Simulation summary

Within hybrid DFT (HSE06), tetragonal ZrPtPd₂ (#123) (remark: without LO-TO splitting) is found to have a highest zone-center phonon of 196 cm-1.
monoclinic Cu₂SbAsS₈ (#5) was studied in HSE06+D3(BJ) (remark: without LO-TO splitting), where its highest zone-center phonon equals 480 cm-1.
Within DFT (r2SCAN), rhombohedral PdPt₂As₂ (#166) (same cell size and shape as PdPt₂Sb₂) (remark: without LO-TO splitting) is found to have a highest zone-center phonon of 176 cm-1.
K2GaH5 (P4/mmm) was studied in DFT (PBEsol) (remark: without LO-TO splitting), where its highest zone-center phonon equals 1426 cm-1.
Within DFT (PBEsol), trigonal Rh₂CuAl₃ (#156) (remark: without LO-TO splitting) is found to have a highest zone-center phonon of 370 cm-1.
Within DFT-LDA, L12 ZrPt3 (Pm-3m) (+0.75% biaxial strain in the (001) plane) (remark: without LO-TO splitting) is found to have a highest zone-center phonon of 189 cm-1.
Within DFT (r2SCAN), orthorhombic RbBeCl₃ (#36) (uniaxially strained by +2.4% along [001], zero transverse strain) (remark: without LO-TO splitting) is found to have a highest zone-center phonon of 628 cm-1.
CsCl-type TiCo (shear strain of +2.25% between the [001] and [110] directions) was studied in PET-OMat-S (machine-learned potential) (remark: without LO-TO splitting), where its highest zone-center phonon equals 226 cm-1.
Within DFT (r2SCAN), tetragonal ZrVP (#139) (remark: without LO-TO splitting) is found to have a highest zone-center phonon of 379 cm-1.
orthorhombic Sr₆PtAg (#38) was studied in DFT (PBEsol) (remark: without LO-TO splitting), where its highest zone-center phonon equals 126 cm-1.
Within BLYP+D3(BJ), hexagonal CuF₃ (copper(III) fluoride) (#182) (ε_biax = -1% in the (101̄0) plane) (remark: without LO-TO splitting) is found to have a highest zone-center phonon of 487 cm-1.
AsSCl (P63mc) was studied in rev-vdW-DF2 (remark: without LO-TO splitting), where its highest zone-center phonon equals 344 cm-1.
Within HISS, tetragonal ZrNb₂W₃ (#123) (same cell size and shape as MoNb₂W₃) (remark: without LO-TO splitting) is found to have a highest zone-center phonon of 280 cm-1.
Within DFT (r2SCAN), monoclinic ordered Ge₀.₂₅Si₀.₇₅ (#10) (ε_biax = -1% in the (010) plane) (remark: without LO-TO splitting) is found to have a highest zone-center phonon of 513 cm-1. When Ge0.25Si0.75 (diamond-type random alloy, Fd-3m) is measured, the highest zone-centre phonon is 502 cm⁻¹ (film, 300 K, Raman scattering).
BaPdCdGa (R3m) (on the lattice of BaPdInGa) was studied in DFT (PBEsol) (remark: without LO-TO splitting), where its highest zone-center phonon equals 180 cm-1.
Within DFT (r2SCAN), monoclinic PbSnTeSe (#11) (shear strain of +1.2% between the [100] and [010] directions) (remark: without LO-TO splitting) is found to have a highest zone-center phonon of 123 cm-1.